Calculations on the lanthanum scandium oxide LaScO<sub>3</sub> [R3c, No. 161] (in the YScO<sub>3</sub> lattice) with GW (G₀W₀@r²SCAN) yield a theoretical VBM–CBM gap of 6.62 eV. When unstrained LaScO3 (Pnma) is measured, the band gap is 6.0 eV (onset of optical conductivity).
With HSE06+BSE, we obtain for InB<sub>3</sub>N<sub>4</sub> [P-43m, No. 215] (under an applied pressure of 3 GPa) a ground-state direct-exciton binding energy of 0.275 eV and a 589 nm refractive index with excitonic contributions included of 2.375.
With GFN1-xTB (tight binding), we obtain for SnSiGe<sub>2</sub> [P-4m2, No. 115] ((001) biaxial strain, ε = -1.5%) a V/N of 25.0 Å³ per atom.
With PBEsol+D3(BJ), we obtain for the barium strontium copper phosphide BaSrCu<sub>2</sub>P<sub>2</sub> [P-3m1, No. 164] a V/N of 20.5 Å³ per atom.